compound  space group  system  functional  remark  result  expt.
Mg3B2O6  No. 58  -  PBEsol  -  d_max from Mg to its first coordination shell 2.156 Å  -
CdI2-type MgCl2  -  -  r²SCAN+D3(BJ)  without LO-TO splitting  highest phonon wavenumber at q = 0 (without LO–TO splitting) 352 cm-1  -
Li2BC2  No. 139  -  optB88-vdW  -  density of states within about 0.2 eV of the Fermi energy 0.265 states/eV per atom  -
K2TaNbO6  No. 160  under biaxial strain of +1.5% in the (0001) plane  PBE  -  average electron effective mass 0.79 mₑ  -
CsScCl4  No. 137  under biaxial strain of -2% in the (001) plane  PET-MAD-S 1.6 (machine-learned potential)  -  mean atomic volume 37.1 Å^3/atom  -
HfZrS4  No. 59  -  PBE0  -  calculated lowest direct bandgap 2.367 eV  -
rock-salt LiCl  -  uniaxial strain ε = -1.6% along [001]  PET-OMat-S (machine-learned potential)  -  E(ε) − E(0) 0.533 meV atom⁻¹; uniaxial stress (tension positive) -0.655 GPa  -
ZrSiC2  No. 186  under biaxial strain of +0.75% in the (0001) plane  LDA  -  calculated lowest direct bandgap 0.872 eV  -
Ti4AlN3 MAX phase  -  uniaxial strain ε = +3% along [0001]  PBEsol  -  a 2.948 Å; c 23.97 Å; volumetric mass density 4.794 g/cm^3; average nearest-neighbor distance 2.180 Å; distance from aluminum to the closest atom in its first coordination shell 2.889 Å; d_max from Al to its first coordination shell 2.948 Å  unstrained Ti4AlN3 (P63/mmc): a = 2.99, c = 23.37 Å, density 4.76 g/cm³ (theoretical density from lattice parameters)
Nb2WRuO8  No. 35  -  TPSS  -  calculated lowest direct bandgap 0.258 eV  -
InC  Fm-3m  -  PBEsol  without LO-TO splitting  highest phonon wavenumber at q = 0 (without LO–TO splitting) 356 cm-1  -
K2HgF4  I4/mmm  -  SevenNet-0+D3(BJ) (machine-learned potential)  -  formation energy from the elements -2.20 eV/atom  -
In2GaSbAs2  No. 44  -  SevenNet-0 (machine-learned potential)  without LO-TO splitting  highest phonon wavenumber at q = 0 (without LO–TO splitting) 197 cm-1  -
Co3Mn2S2  No. 166  under biaxial strain of -1.5% in the (0001) plane  PBEsol  -  density of states within about 0.2 eV of the Fermi energy 0.784 states/eV per atom; spin polarisation near the Fermi level 62.84 %; highest spin magnetic moment among all atomic sites 3.428 Bohr magnetons; E(ε) − E(0) 4.516 meV atom⁻¹; mean in-plane stress σ_∥ (positive = tensile) -4.035 GPa  -
Na3Fe3PtO8  No. 166  -  PET-OMat-S (machine-learned potential)  not the ground state  compression modulus 95 GPa  -
CdZn4SSe4  No. 44  sheared by +1.2% between the [001] and [100] axes  Stillinger-Weber (force field)  -  E(ε) − E(0) 0.366 meV atom⁻¹; tangential stress 0.432 GPa  -
HfTiNi2Sn2  No. 31  under biaxial strain of +4.5% in the (100) plane  PET-MAD-S 1.6 (machine-learned potential)  -  E(ε) − E(0) 46.68 meV atom⁻¹; mean in-plane stress σ_∥ (positive = tensile) 8.681 GPa  -
CaIrO3  Cmcm  +1.6% biaxial strain in the (001) plane, other dimensions held  PBEsol  -  magnetization M 0.11 μ_B/atom  unstrained CaIrO3 (Cmcm): saturation moment per atom 0.008 μB (polycrystal, 5 K, SQUID magnetometry)
Al3InO6  No. 146  -  mBJ  -  hole effective mass (harmonic mean over directions) 2.396 mₑ  -
HfTi3O8  No. 8  -  PW91  -  calculated lowest direct bandgap 2.900 eV  -
Cr4GaInC2  P-6m2  -  RPBE  doubtful: it includes the strain energy of another functional's geometry  formation energy from the elements 0.00 eV/atom  -
In3Ga2AlP6  No. 8  uniaxial strain ε = -1% along [100]  PET-MAD-S 1.6+D3(BJ) (machine-learned potential)  -  E(ε) − E(0) 0.885 meV atom⁻¹; uniaxial stress (tension positive) -1.251 GPa  -
ScInGa2O6  P-3m1  -  r2SCAN  -  frequency of the lowest Γ-point optical mode (negative values denote imaginary frequencies) 100.4 cm-1  -
Cr2CN  No. 123  -  SevenNet-l3i5 (machine-learned potential)  not the ground state  formation energy from the elements -0.21 eV/atom  -
FePt2Pd  No. 123  using the FePt2Ni cell parameters  PBEsol  -  magnetization M 1.02 μ_B/atom  -
GaAl3P3As  No. 8  -  PBE  -  hole effective mass (harmonic mean over directions) 0.276 mₑ  -
Si2GeSn  No. 115  uniaxial strain ε = -0.8% along [110]  GFN1-xTB (tight binding)  -  E(ε) − E(0) 0.318 meV atom⁻¹; uniaxial stress (tension positive) -0.478 GPa  -
Cs2MgH2F2  No. 139  uniaxial strain ε = +1.5% along [001]  LDA  -  E(ε) − E(0) 0.510 meV atom⁻¹; uniaxial stress (tension positive) 0.578 GPa  -
Cr8PdSi2Sb4  No. 121  -  PBE  -  magnetization M 0.73 μ_B/atom  -
GeBi2STe3  -  free-standing 2D crystal  LDA  doubtful  electron affinity (EA) 5.19 eV  -
EuCuP  No. 194  using the BaCuP cell parameters  LDA  -  magnetization M 2.34 μ_B/atom  -
Cu2InAlO4  C2/m  +1.6% uniaxial strain along [010]  LDA  -  d_max from O to its first coordination shell 2.161 Å; mean ε_trans -0.343 %  -